First-principles data

At the SCAN level, tetragonal GeSi2 (space group I-4m2, tetragonal) ((001) in-plane biaxial strain of -1%) shows an atomic volume of 21 Å³/atom.
At the PET-OMat-S (machine-learned potential) level, monoclinic MgCd3S4 (space group Pm, monoclinic) shows an atomic volume of 25 Å³/atom.
According to DFT-PBEsol, trigonal ScInGaN3 (space group P3m1, trigonal) has an elastic modulus C13 of 101.1 GPa, an elastic modulus C33 of 397.4 GPa, an elastic modulus C44 of 94.34 GPa, a ν_H of 0.280, an aggregate compressional wave velocity V_P of 7.109 km/s and a transverse elastic wave velocity in the polycrystal of 3.928 km/s.
According to PET-MAD-S 1.6 (machine-learned potential), zincblende CdTe has an atomic volume of 35 Å³/atom. In experiments on CdTe (F-43m), the volume is 34.01 Å³/atom (diffraction).
At the MACE-MPA-0 (machine-learned potential) level, orthorhombic InGa2Al2Sb5 (space group Imm2, orthorhombic) shows an isotropic shear modulus μ (Hill approximation) of 23.72 GPa and a Hill Young's modulus E_H of 61.22 GPa.
At the r²SCAN+rVV10 level, trigonal Hf3Zr3C4 (space group P3m1, trigonal) (remark: doubtful: it includes the strain energy of another functional's geometry) shows a formation energy per atom of -0.9 eV/atom.
According to MS2, rhombohedral CdSnN2 (space group R3m, rhombohedral) has a D(E) averaged from about 0.2 eV below to about 0.2 eV above E_F of 0.157 states/eV per atom and an avg. Fermi velocity v_F of 1.917 10⁵ m/s.
At the DFT-PBE level, cubic NaNdZr2O6 (space group Fm-3m, cubic) (under an applied pressure of 20 GPa) shows a D(E) averaged from about 0.2 eV below to about 0.2 eV above E_F of 0.811 states/eV per atom, a spin polarization near E_F of 94.35 % and a largest on-site spin moment of 2.931 μB.
According to MACE-MPA-0 (machine-learned potential), TaNb3N4 (space group P-6m2) (+1% biaxial strain in the (10-10) plane) has an energy relative to the unstrained structure of 4.389 meV/atom and a half-trace of the in-plane stress tensor (compression negative) of 6.411 GPa.
According to DFT (LDA), cubic TiMoCo4 (space group F-43m, cubic) has a magnetization M of 0.0 Bohr magnetons per atom.
According to DFT (LDA), trigonal VMo3STe7 (space group P3m1, trigonal) has a D(E) averaged from about 0.4 eV below to about 0.4 eV above E_F of 0.326 states/eV per atom, a spin polarization near E_F of -11.39 % and a largest on-site spin moment of 0.632 μB.
At the DFT-PBEsol level, trigonal KMgNiO6I (space group P312, trigonal) shows an atomic volume of 15 Å³/atom.